Q: What does HSE06@PBE give for the (110) surface of ZnO in F-43m (8.1 Å film)?
A: The theoretical E_g^dir is 2.895 eV.
Experimentally, bulk ZnO (zinc blende, F-43m) has a band gap of 3.27 eV.

Q: What does HSE06@PBE give for thallium indium disulfide-II in #166?
A: The theoretical E_g^dir is 1.647 eV.
In experiments on TlInS2 (monoclinic layered, C2/c), the smallest direct gap is 2.28 eV (300 K, optical measurements).

Task: estimate the HSE06@PBE result for a two-dimensional (2D) nanosheet of GaInSe2 in #160 (3-layer-thick film).
Answer: theoretical E_g^dir 1.409 eV

Q: What does PBEsol give for the (001) surface of SnGeO4 in I41/a (5.4 Å film)?
A: The theoretical E_g^dir is 1.474 eV.

Task: estimate the HSE03 result for a (11-20) film of LiSn2As2 (about 8 Å thick, with Zn for the outermost Sn) (remark: doubtful: the step to a band edge, which was taken from another method's bands, may not hold here).
Answer: theoretical E_g^dir 0.653 eV

Q: What does PBEsol give for the Al2GaP3(1 0 0) surface in #119 (7.7 Å thick film)?
A: The theoretical E_g^dir is 1.696 eV.

Task: estimate the PBE+D3(BJ) result for WMoSe4 in Pmmn.
Answer: theoretical E_g^dir 1.067 eV
In experiments on WMoSe4 (alloy, P63/mmc), the smallest direct gap is 1.56 eV (optical absorption at room temperature).

Q: What does HSE06 give for a two-dimensional (2D) nanosheet of PtSnS2Se2 in #6 (3-layer-thick film)?
A: The theoretical E_g^dir is 1.466 eV.

Task: estimate the HSEsol result for PtHfSSe3 in #6.
Answer: theoretical E_g^dir 1.099 eV

Q: What does PBE give for the SnGe2(11-20) surface in #156 (H-terminated 6.4 Å slab)?
A: The theoretical E_g^dir is 1.094 eV.

Q: What does optB88-vdW give for the (001) surface of ScInN2 in I41/amd (9.1 Å film)?
A: The theoretical E_g^dir is 0.795 eV.

Q: What does PBE0@PBE give for the (11-20) surface of Na2TaNbO6 in R-3 (11.1 Å film)?
A: The theoretical E_g^dir is 5.440 eV.

Task: estimate the HSE06@PBE result for the LiNa2F3(10-10) surface in #164 (11.0 Å thick film).
Answer: theoretical E_g^dir 7.237 eV

Q: What does PBEsol give for the marcasite-type ruthenium diphosphide(0 1 0) surface (11.7 Å thick film)?
A: The theoretical E_g^dir is 0.464 eV.

Q: What does HSE06@PBE give for hafnium oxide in #61?
A: The theoretical E_g^dir is 5.793 eV.
As measured, HfO2 (monoclinic, P21/c) has a smallest direct gap of 5.61 eV (powder, 300 K, diffuse reflectance).

Task: estimate the PBE0@PBE result for the (010) surface of Al4PAs3 in Cm (7.9 Å film).
Answer: theoretical E_g^dir 3.149 eV